How well do first-principles methods describe C6H10O5 (C2)?

Volume. Calculations give 7.88 Å³/atom with r2SCAN+rVV10. Experiment gives 8.28 Å³/atom (120 K, diffraction).